Computed values

crystal & symmetry & system & experimental value & method & remark & result \\
\hline
Ga3P3H2 & R3m, no. 160 & isolated sheet, 1 layer thick & - & r2SCAN+D3(BJ) & doubtful & electron affinity 1.91 eV \\
In & R-3m, no. 166 & neutral interstitial B atom (B_{i}), 27-atom simulation cell & - & DFT-LDA & - & density of states within about 0.4 eV of the Fermi level 0.398 states/eV per atom \\
InAlB2Sb4 & Cm, no. 8 & - & - & GGA-PBEsol & - & density of states within about 0.2 eV of the Fermi level 0.135 states/eV per atom \\
2H-WTe2 & - & isolated sheet, number of layers: 4 & - & HSE06@PBE & - & electron affinity 3.46 eV \\
TiMg & Pm-3m & (110) surface, 11.8 Å film & - & PW91 & - & work function 4.02 eV \\
MgCd2Cl6 & P-31m, no. 162 & - & - & SevenNet-0+D3(BJ) (machine-learned potential) & - & bulk modulus 19 GPa \\
In2GaSb3 & I-4m2 & (100) surface, 6.9 Å film & - & PET-OMat-S (machine-learned potential) & - & surface energy 0.39 J/m² \\
zinc-blende HfC & - & neutral interstitial Cu atom (Cu_{i}), 32-site supercell, μ_Hf at the Hf-rich limit & - & vdW-DF-cx & doubtful: it includes the strain energy of another functional's geometry & formation energy -0.56 eV \\
WMoS3Te & Pmn2_1, no. 31 & isolated sheet, number of layers: 2 & - & DFT-LDA & doubtful & ionization potential 6.07 eV \\
BaSi & Cmcm & - & volume = 30.97 Å³/atom (diffraction) & PET-OMAD-S (machine-learned potential) & - & volume 30.2 Å³ per atom \\
D022 TaAl3(1 0 0) surface & I4/mmm, no. 139 & 7.7 Å thick & - & r²SCAN & - & surface energy 2.18 J/m² \\
Si9C & Imm2, no. 44 & - & - & GGA-PBEsol & - & volume 17.7 Å³ per atom \\
rock-salt CaSe & Fm-3m & - & - & GGA-PBEsol & - & volume 25.2 Å³ per atom \\
PbSnSSe(11-20) surface & R3m, no. 160 & 6.4 Å thick & - & r2SCAN+rVV10 & - & computed smallest direct gap 0.811 eV \\
ZrTa5C6 & C2/m & - & - & PET-MAD-S 1.6 (machine-learned potential) & - & bulk modulus 247 GPa \\
Co2Cu3(0 0 1) surface & Immm, no. 71 & 6.1 Å thick & - & MEAM (force field) & - & surface energy 1.49 J/m² \\